* trigonal SrMgCuP$_{2}$ (space group P3m1): MACE-MPA-0 (machine-learned potential) (remark: without LO-TO splitting) highest optical phonon frequency at Γ 330 cm⁻¹
* Ti4ZnPbC2 (space group P-6m2), -3% uniaxial strain along [11-20]: PBE E$_{strain}$ 10.95 meV atom⁻¹, uniaxial stress (tension positive) -7.902 GPa
* WMoS2Se2 (space group P-6m2), -3.6% biaxial strain in the (0001) plane: LDA calculated minimum direct energy gap 1.391 eV; vs experiment: WMoS2Se2 (alloy, P63/mmc): optical gap = 1.74 eV (nanostructure, UV-Vis absorbance)
* NaLaSn2O6 (space group I-42m): HSE06@PBE calculated minimum direct energy gap 3.251 eV
* monoclinic PtNi$_{3}$ (space group P2/m): PBE volume 12.4 Å^3/atom
* tetragonal MoSiC$_{2}$ (space group P$\bar{4}$m2): PBE K$_{0}$ 204 GPa
* CaZn3O4 (space group I-42m): r2SCAN electron effective mass 0.28 m_0
* rhombohedral MnCr$_{2}$TiO$_{6}$ (space group R3): PET-OMat-S (machine-learned potential) lowest zone-centre optic mode frequency (negative when imaginary) 149.5 cm⁻¹